Calculations on hexagonal FeNbS2Te2 in P-6m2 with LDA (remark: doubtful) yield a volume per atom of 19.3 Å^3/atom.
Calculations on orthorhombic Ta2NbAl9 in Fmmm with PBE yield a formation enthalpy of -0.36 eV/atom.
Calculations on tetragonal TlNaBa2I6 in P4/mmm with HSE06@PBE yield a computed minimum direct energy gap of 3.446 eV.
Calculations on a sheet of GaS (-0.75% uniaxial strain in its plane, at right angles to a shortest lattice vector) with PBE+SOC yield a computed band-gap energy of 2.53 eV.
Calculations on AuTe2I in Pmma (+3% biaxial strain in the (010) plane) with PBE+D3(BJ) (remark: doubtful) yield a mean density of states in a window of roughly ±0.2 eV centred on EF of 0.119 states/eV per atom.
Calculations on trigonal ZrPtSe4 in P-3m1 with PBE+D3(BJ) yield a mean density of states in a window of roughly ±0.2 eV centred on EF of 0.175 states/eV per atom, a direction-averaged ωp of 1.566 eV, a Drude plasma frequency for light polarized in the basal plane of 1.655 eV, a free-carrier plasma energy in the c direction of 1.373 eV, a bulk resistivity × MFP, directional mean of 67.64 10⁻¹⁶ Ω m² and an in-plane ρλ product of 57.29 10⁻¹⁶ Ω m².
With PBE0, we obtain for Sc2InAlN4 in P3m1 a computed band-gap energy of 3.52 eV.
With GW (G₀W₀@PBE), we obtain for YScO3 in R32 a computed band-gap energy of 6.36 eV. As measured, YScO3 (amorphous) has a band gap of 6.0 eV (film).
Calculations on WO3 in Pm-3m with PBEsol yield a volume per atom of 13.8 Å^3/atom. Measurements on WO3 (P21/c) find a volume of 13.24 Å³/atom (diffraction).
With r²SCAN+rVV10, we obtain for rhombohedral Al2AsSb in R3m (ε_biax = +2% in the (11-20) plane, all other strains zero) an elastic strain energy of 9.748 meV atom⁻¹ and a mean biaxial stress (tension positive) of 2.937 GPa.
With PBEsol, we obtain for monoclinic Co2Pt5NiSi8 in Cm a shortest bond length from Ni to its first coordination sphere of 2.334 angstrom and a d_max from Ni to its first coordination shell of 2.805 angstrom.
Calculations on orthorhombic Ir5NiGe3Si3 in Imm2 with PBEsol yield a mean density of states in a window of roughly ±0.4 eV centred on EF of 0.378 states/eV per atom.
Calculations on trigonal Sr3GeTe in P3m1 with GLLB-SC yield a me* of 0.35 m₀.
With PBEsol+D3(BJ), we obtain for WZ gallium monoarsenide a volume per atom of 22.5 Å^3/atom. Experiment gives GaAs (F-43m) a volume of 22.59 Å³/atom (diffraction).
Calculations on monoclinic Ti7NiSi8 in Cm (under biaxial strain of +0.8% in the (100) plane) with PBEsol yield a volume per atom of 14.4 Å^3/atom.
With r2SCAN, we obtain for tetragonal PbTiO3 in P4mm (+1.6% uniaxial strain along [110], other dimensions held) (remark: doubtful) a me* of 0.96 m₀.
Calculations on InGa4AlSb6 in Cm with PET-OMat-S (machine-learned potential) (remark: without LO-TO splitting) yield a highest optical phonon frequency at Γ of 302 cm⁻¹.
With PET-OMat-S (machine-learned potential), we obtain for trigonal YScGaN3 in P3m1 a formation enthalpy of -1.19 eV/atom.
Calculations on cubic TiO2 (titanium(IV) oxide) in Fd-3m with PBEsol yield an incompressibility of 112 GPa. When TiO2 (rutile, P42/mnm) is measured, the bulk modulus is 211.5 GPa (adiabatic).
Calculations on 4H-SiC in P63mc (+1% biaxial strain in the (0001) plane, other dimensions held) with GW (G₀W₀@PBE) yield a computed minimum direct energy gap of 4.297 eV. Experimentally, unstrained SiC (3C, F-43m) has a smallest direct gap of 6.0 eV (298 K).
With r2SCAN, we obtain for tetragonal LiAu2P2 in I4/mmm a volume per atom of 18.1 Å^3/atom.
Calculations on orthorhombic YZnIn in Imma (+3% uniaxial strain parallel to [010]) with CHGNet 0.3.0 (machine-learned potential) yield a volume per atom of 22.6 Å^3/atom.
With PET-OMat-S+D3(BJ) (machine-learned potential), we obtain for monoclinic YSc2Ga3N6 in Cm a volume per atom of 11.1 Å^3/atom.
With rev-vdW-DF2, we obtain for trigonal Ge2Y2Te5 in P-3m1 (-0.5% uniaxial strain parallel to [1-100]) a computed minimum direct energy gap of 0.935 eV.
With PBE, we obtain for low cristobalite (silicon(IV) oxide) (remark: doubtful: it includes the strain energy of another functional's geometry) a formation enthalpy of -2.77 eV/atom. In experiments on it, the formation enthalpy is -908.3 kJ/mol, or -3.138 eV/atom (298 K).
With WC, we obtain for Ta4C3 in R3m a mean density of states in a window of roughly ±0.2 eV centred on EF of 0.251 states/eV per atom.
With PBE, we obtain for ScAs in Fm-3m (on the lattice of YAs) an incompressibility of 38 GPa.
With HSE06, we obtain for tetragonal barium metatitanate (-3% uniaxial strain parallel to [001]) a computed minimum direct energy gap of 3.634 eV. In the lab, unstrained BaTiO3 (tetragonal, P4mm) shows a smallest direct gap of 3.05 eV (single crystal, 298 K, from k^2 extrapolation, optical absorption edge).
With HSE06@PBE, we obtain for KHAs2O6 in P21/c (+1.2% biaxial strain in the (100) plane) a computed band-gap energy of 4.51 eV.
With PET-MAD-S 1.6 (machine-learned potential), we obtain for orthorhombic ZrTiO4 (zirconium titanate) in Cmmm (under biaxial strain of +1% in the (001) plane) a volume per atom of 11.8 Å^3/atom.
Calculations on tetragonal Sr2ZrMnO6 in P4/mmm with SevenNet-0 (machine-learned potential) (remark: not the ground state) yield a polycrystalline shear modulus in the Voigt-Reuss-Hill approximation of 75.95 GPa, a Young's modulus (Voigt–Reuss–Hill average) of 192.5 GPa, a C11 of 261.1 GPa, a C12 of 75.30 GPa, a C13 of 73.85 GPa and a C33 of 271.8 GPa.
With CHGNet 0.3.0 (machine-learned potential), we obtain for TaNb5N6 in P-62m (-1.6% biaxial strain in the (0001) plane) a volume per atom of 10.7 Å^3/atom.